| Crystal | Space group | System | Functional | Result | expt. |
|---|---|---|---|---|---|
| GaBNSb | P3m1, #156 | - | DFT-r2SCAN | density of states within about 0.2 eV of the Fermi level 0.303 states/eV per atom | - |
| TaNbC2 | P-6, #174 | - | AM05 | volume 11.9 Å³ per atom | - |
| CdZn5S5Se | P3m1, #156 | +2% biaxial strain in the (11-20) plane, other dimensions held | HSE06@PBE | theoretical smallest direct gap 1.982 eV | - |
| cubic perovskite KNbO3 | - | - | SevenNet-0+D3(BJ) (machine-learned potential) | volume 13.1 Å³ per atom | KNbO3 (P4mm): volume = 12.98 Å³/atom (diffraction) |
| CaRuO3 | I4/mcm | - | LAK | density of states within about 0.4 eV of the Fermi level 0.301 states/eV per atom; spin polarisation near the Fermi level -94.74 %; largest spin moment on one atom 1.418 μB | - |
| β-quartz SiO2 | - | +2% uniaxial strain along [0001], other dimensions held | HSE06@PBE | theoretical band gap 7.42 eV | unstrained SiO2 (phase not stated): band gap = 9.0 eV (indirect) |
| SbOF | P21/c | - | DFT (LDA) | theoretical smallest direct gap 2.903 eV | - |
| KBiRu2O6 | Imm2, #44 | -4.5% uniaxial strain along [001], other dimensions held | DFT-PBEsol | density of states within about 0.2 eV of the Fermi level 0.606 states/eV per atom; spin polarisation near the Fermi level -8.82 %; largest spin moment on one atom 0.915 μB | - |